Calculations on trigonal IrLiS2 (P-3m1) with r²SCAN yield a hole conductivity effective mass (directional harmonic mean) of 0.774 m_0.
With r²SCAN+D3(BJ), we obtain for cubic Rh6Sc2B (Fm-3m) a N(E) within ~0.2 eV of E_F of 0.585 states/eV per atom.
With AM05, we obtain for Ti3Cu4 (I4/mmm) a magnetic moment of 0.05 μ_B/atom.
Calculations on monoclinic Ga3Ca2Ge (Cm) with HSE06 yield a calculated bandgap energy of 0.00 eV.
Calculations on rhombohedral VMgI4 (R-3m) with PBE0 (remark: doubtful: the k-points may have missed a band edge, or a crossing of bands) yield a calculated bandgap energy of 4.40 eV.
Calculations on tetragonal SrCs2Cl4 (I4/mmm) with PBEsol yield a cell volume per atom of 38.1 A^3/atom.
With r²SCAN, we obtain for CdS (P42/mnm) (-2.4% uniaxial strain along [110]) a cell volume per atom of 26.4 A^3/atom. Experimentally, unstrained CdS (F-43m) has a volume of 24.81 Å³/atom (diffraction).
With MACE-MPA-0 (machine-learned potential), we obtain for tetragonal AlBiO3 (P4mm) a cell volume per atom of 12.4 A^3/atom.
Calculations on monoclinic Cd2ZnRh6Ba3 (C2/m) with PBEsol (remark: doubtful: it relaxed to a cell whose proportions differ from the given one's by over 8%) yield a polycrystalline longitudinal sound velocity of 3.879 km s⁻¹, an isotropic aggregate V_S of 1.962 km s⁻¹ and a Θ_D (elastic) of 226.4 K.
Calculations on cubic PoO2 (Fm-3m) (+3% biaxial strain in the (001) plane, other dimensions held) with SOGGA (remark: without LO-TO splitting) yield a top zone-centre optical mode of 438 cm-1.
Calculations on Mg2NiAg (P4/mmm) with PBEsol+SOC yield a calculated bandgap energy of 0.00 eV.
Calculations on tetragonal ZnSr2Ba (P4mm) with PET-OMAD-S (machine-learned potential) yield a cell volume per atom of 41.3 A^3/atom.
With r²SCAN, we obtain for cubic Cu3Ti (Pm-3m) (on the lattice of TiPd3) a lowest zone-centre optic mode frequency (negative when imaginary) of 92.99 cm-1.
Calculations on hexagonal NiGe (P63/mmc) (on the lattice of NiSn) with BEEF-vdW yield a lowest zone-centre optic mode frequency (negative when imaginary) of 72.00 cm-1.
With HSE06, we obtain for monoclinic GaAlIn2P2Sb2 (Cm) (-0.8% biaxial strain in the (010) plane) a lowest zone-centre optic mode frequency (negative when imaginary) of 45.36 cm-1.
With MS0, we obtain for monoclinic InTl2KF4 (Pm) (remark: doubtful: the cell and its end members may not have kept one structure) an energy of mixing ΔE_mix (reference states: KTl3F4 and KIn3F4, both in space group Pm) of -5.635 meV/atom.
With HSEsol, we obtain for HfNi2Si2 (I4/mmm) (at 10 GPa) a cell volume per atom of 12.5 A^3/atom.
Calculations on trigonal CMo2 (P-3m1) (+1.5% biaxial strain in the (10-10) plane, other dimensions held) with r²SCAN yield a mean distance to the closest neighbouring atom of 2.118 Å, a smallest first-neighbour distance of molybdenum of 2.118 Å and a longest Mo bond length in the first coordination shell of 2.131 Å.
Calculations on tetragonal BeGeP2 (I-42d) with PBEsol yield a calculated bandgap energy of 0.74 eV.
Calculations on tetragonal Rh3Ti5 (P4/mmm) with r²SCAN yield an E_form of -0.70 eV per atom.
Calculations on hexagonal Al2CaSi2 (P63/mmc) with LDA yield an E_form of -0.31 eV per atom.
Calculations on rhombohedral Al2Ga3AsSb4 (R3m) (-2.4% uniaxial strain along [0001]) with r²SCAN yield a lowest zone-centre optic mode frequency (negative when imaginary) of 35.32 cm-1.
With r²SCAN, we obtain for cubic V3Ti (Fm-3m) an a-axis lattice constant of 6.091 Å, a density of 5.900 g cm⁻³ and a mean distance to the closest neighbouring atom of 2.637 Å.
With optB88-vdW, we obtain for NbOFBr2 (C2) an E_form of -2.35 eV per atom.